DFT results

formula, symmetry, system, method, remark, result, observed
BaMgGe, Pnma, -, r²SCAN, -, density 4.564 g/cm³; mean distance to the nearest neighbour 3.031 Å; lattice constant a 8.222 Å; lattice constant b 4.780 Å; mean distance from Ge to its 4 nearest neighbours 2.926 Å, "BaMgGe (anti-PbFCl type, P4/nmm): density 4.56 g/cm³ (from cell volume, X-ray)"
ZnCaSrN2, "I4mm, tetragonal", -, HSE06, -, theoretical band gap 1.71 eV, -
MnZnSiO5, "P-1, triclinic", "neutral antisite Mn on the Zn sublattice (Mn_Zn), 32-atom simulation cell", PBEsol, not the ground state, net spin moment of the cell 17 μB; largest spin moment on one atom 3.979 μB, -
La5YSb6, C2/m, "neutral Sb interstitial, 36-atom cell", r2SCAN+SOC, -, density of states within about 0.4 eV of the Fermi level 0.201 states/eV per atom, -
ordered W0.1Mo0.9, "P4/mmm, tetragonal", "W-site Ta (Ta_W), 1/4 substitution", HSE06, -, density of states within about 0.4 eV of the Fermi level 0.453 states/eV per atom, -
Sn4TiS5Se5, -, "S-site Bi (Bi_S) (site 1 of 5) in a sheet, 1/10 substitution", HSE06, doubtful, work function 4.88 eV, -
Mg3Ba, "P6_3/mmc, hexagonal", -, HSE06, doubtful: it includes the strain energy of another functional's geometry, energy of formation 0.01 eV/atom, -
Ga5P4Sb, Cm, "neutral Sb-on-P antisite (site 4 of 4), 30-atom cell, from the pure elements", PET-OMAD-S (machine-learned potential), -, defect formation energy 0.77 eV, -
(110)-oriented Ga2GeSe surface, "I-42d, tetragonal", film 4.0 angstroms in thickness, PBEsol, -, ionization energy 5.23 eV, -
MgHfAs2, R-3m, "(10-10) surface, 4.4 Å film", r²SCAN, doubtful: it includes the strain energy of another functional's geometry, surface energy 1.00 J/m2, -
(110)-oriented Zn2AgLa surface, "Fm-3m, cubic", film 12.1 angstroms in thickness, PBEsol, -, work function 3.33 eV, -
ScK3H2F4, "C2/m, monoclinic", -, evGW0@PBEsol, -, theoretical band gap 7.90 eV, -
(101)-oriented PtZr4Si surface, "P4/mcc, tetragonal", film 6.2 angstroms in thickness, PBEsol, -, density of states within about 0.2 eV of the Fermi level 1.187 states/eV per atom, -
Al2Mo2Ti, -, "(100) film, ca. 10 Å thick, in the ordered crystal's own setting, outermost Al sites occupied by Pt", HISS, -, theoretical band gap 0.00 eV, -
strontium orthosilicate, "Fddd, orthorhombic", -, PBEsol, -, bulk modulus 91 GPa, -
LaCu2Bi2S2O4, I4/mmm, -, HSE06+D3(BJ), -, density of states within about 0.4 eV of the Fermi level 0.264 states/eV per atom, -
TiTa3Co7Cu, P3m1, -, OFR2, -, density of states within about 0.4 eV of the Fermi level 1.358 states/eV per atom; spin polarisation near the Fermi level -16.17 %; largest spin moment on one atom 1.028 μB, -
Li9NS3, Pm-3m, "neutral Li vacancy (8-fold site), 52-atom cell, from the pure elements", HSE06, doubtful: it includes the strain energy of another functional's geometry, defect formation energy 2.51 eV, -
VBa3O6, "Cmc2_1, orthorhombic", -, r²SCAN, -, largest spin moment on one atom 0.514 μB, -
(001)-oriented TaTi surface, "P4/nmm, tetragonal", film 6.4 angstroms in thickness, vdW-DF3-opt1, -, surface energy 1.72 J/m2, -
Al2InSb3, Cmc21, -, PET-OMAD-S+D3(BJ) (machine-learned potential), -, transverse speed of sound in a polycrystal 2.159 km/s; elastic Debye temperature 232.0 K, -
GdRu2Si2, I4/mmm, -, WC, -, density of states within about 0.4 eV of the Fermi level 0.545 states/eV per atom; spin polarisation near the Fermi level -8.61 %; largest spin moment on one atom 6.970 μB, "ordered moment 6.98 μB (for Gd, at 5 K, by neutron diffraction, on a powder)"
Ga3In3AsSb5, "Cm, monoclinic", "neutral antisite In on the Ga sublattice (In_Ga) (next to 4 Sb), 36-atom simulation cell", v2-sregTM, -, density of states within about 0.4 eV of the Fermi level 0.061 states/eV per atom, -
Cu4As, I4/m, "(100) surface, 8.7 Å film", BEEF-vdW, doubtful: it includes the strain energy of another functional's geometry, surface energy 0.94 J/m2, -
AgTi2, "I4/mmm, tetragonal", -, WC, -, density of states within about 0.4 eV of the Fermi level 0.832 states/eV per atom, -
In2Ni6N, "Fm-3m, cubic", -, RPA@r2SCAN, -, energy of formation -0.10 eV/atom, -
infinite-layer CuSrO2, "P4/mmm, tetragonal", "Cu-site Sb (Sb_Cu), 25% Sb doping", PBEsol+SOC, "doubtful: the average over energy may be far from the value at the Fermi level itself, and can even change the other way", density of states within about 0.4 eV of the Fermi level 0.179 states/eV per atom, -
RhPdZnGa, P4mm, "(110) surface, 8.6 Å film", TASK, -, density of states within about 0.2 eV of the Fermi level 0.300 states/eV per atom, -
MgLa3Al, Cmcm, -, r²SCAN, -, density of states within about 0.2 eV of the Fermi level 0.910 states/eV per atom, -
AuCuPd7, "Cm, monoclinic", -, optPBE-vdW, -, volume 15.5 Å³/atom, -
MoTiSe4, -, "Se-site As (As_Se) (next to 1 Mo and 2 Ti) in a sheet, 4.17% As doping", r²SCAN, -, work function 5.69 eV, -
Eu3Cu2Zn2P4, P-3m1, -, PBEsol, -, lattice constant a 4.000 Å; lattice constant c 14.75 Å, "a = 4.15, c = 15.21 Å (diffraction)"